Simulation summary

[DFT-LDA] ZrCaO3 (Imma, no. 74) (remark: doubtful: it includes the strain energy of another functional's geometry): E_f = -3.64 eV atom⁻¹ [experiment: ZrCaO3 (Pnma): formation enthalpy -1767 kJ/mol, or -3.662 eV/atom (298 K, Kubaschewski's thermochemical tables)]
[DFT (PBEsol)] GaIn2AsSb2 (Imm2, no. 44) (remark: doubtful: it includes the strain energy of another functional's geometry): E_f = -0.10 eV atom⁻¹
[PET-OMAD-S+D3(BJ) (machine-learned potential)] Al2SeS (P63mc, no. 186), two-dimensional structure, number of layers: 1: E_f = -0.66 eV atom⁻¹
[DFT (PBEsol)] ScYN2 (C2/m, no. 12): E_f = -1.93 eV atom⁻¹
[PW91] AlScIn2N4 (P2/m, no. 10) (remark: doubtful: it includes the strain energy of another functional's geometry): E_f = -0.52 eV atom⁻¹
[DFT (PBEsol)] TiReFeCo (P4mm) (remark: doubtful: it includes the strain energy of another functional's geometry): E_f = -0.02 eV atom⁻¹
[DFT-LDA] NiFeLi2O4 (I-4m2, no. 119): E_f = -1.71 eV atom⁻¹
[PBE+D3] seifertite (SiO2) (remark: doubtful: it includes the strain energy of another functional's geometry): E_f = -2.61 eV atom⁻¹ [experiment: SiO2 (alpha, P3121): formation enthalpy -910.94 kJ/mol, or -3.1471 eV/atom (298 K)]